Calculated properties

r2SCAN+rVV10 predicts that Sn6Te7S2 (space group P1) has an average distance d_avg from S to the 3 nearest atoms of 2.728 angstrom.
SG4 predicts that As substituting for P in Ni8In2P (space group P4/mmm) (1 in 4) (remark: doubtful: it includes the strain energy of another functional's geometry) has a substitution energy E_sub of 1.2 eV.
DFT-r2SCAN gives W replacing Nb in cubic Laves phase NbCo2 (1 in 8) a lattice parameter a of 6.657 angstrom, an average nearest-neighbor distance at the 16-coordinate dopant site of 2.768 angstrom and a change in cell volume per atom of -0.574 %.
rev-vdW-DF2 predicts that Bi replacing W in W2MoReS8 (space group Imm2) (1 in 4) (remark: doubtful: it includes the strain energy of another functional's geometry) has a substitution energy E_sub of 6.6 eV.
rev-vdW-DF2 predicts that ordered Sb2S1.5Se1.5 (space group Pmc21) has a computed lowest direct band-gap energy E_dir of 0.940 eV. As measured, Sb2S1.5Se1.5 (alloy, Pnma) has a band gap of 1.33 eV (nanostructure, optical absorption).
DFT-PBEsol predicts that a neutral Al vacancy (next to 8 Al and 4 Mo) in Mo2RuAl5 (space group P4/mmm) (32-atom cell, from the pure elements) has an E_form of 1.5 eV.
TASK gives Se replacing Cl in Ag2ZnCl4 (space group I-4) (12.5% Se) (remark: doubtful: the cells may differ in a second way, such as a distortion that only some of them made, so their differences needn't come from the stated change) a computed largest gap near EF of 2.581 eV and a computed occupied-unoccupied gap of 0.624 eV.
GAM predicts that the Ag2CdGeSe3Te (010) surface (space group Cm) (16.8 Å film) has an EA of 4.7 eV.
BEEF-vdW gives Ti2AgAl5 (space group P4/mmm) a DOS near EF (about ±0.4 eV) of 0.443 states/eV per atom.
HISS predicts that the (110) surface of HfZrBi (space group I4mm) (5.3 Å film) (remark: doubtful: it includes the strain energy of another functional's geometry) has a γ_surf of 1.1 J/m2.
PET-OMat-S (machine-learned potential) predicts that Ru2Ni (space group Cmcm) has an arithmetic mean of the Voigt and Reuss shear moduli of 111.8 GPa, a polycrystalline Young's modulus (Hill) of 294.3 GPa, a ν_VRH of 0.317, a longitudinal wave speed cL in a polycrystal of 6.074 km/s, a polycrystalline shear wave velocity of 3.148 km/s and a θD from elastic constants of 448.5 K.
DFT-HSE06 predicts that the HfRhPdSn (110) surface (space group F-43m) (9.2 Å film) has a work function φ of 4.2 eV.
DFT-PBEsol predicts that a (100) film of Sc4FeCo3 (about 9 Å thick ({110} on the underlying cubic axes)) (remark: doubtful) has a net spin moment of 0.2 μB per atom.
DFT-PBEsol gives a neutral Ga vacancy (site 2 of 5) in InGa5AlAs7 (space group R3m) (42-atom cell) (remark: doubtful) a total spin magnetic moment of the cell of 0.918 μB.
DFT-PBEsol gives Nb3IrPt2 (space group P4/mmm) a lowest Γ-point phonon frequency excluding acoustic modes (imaginary reported as negative) of 75.26 cm^-1.
DFT-r2SCAN gives a (001) film of MnBiSe2Br (about 13 Å thick, with In for the outermost Bi) a work function φ of 5.2 eV.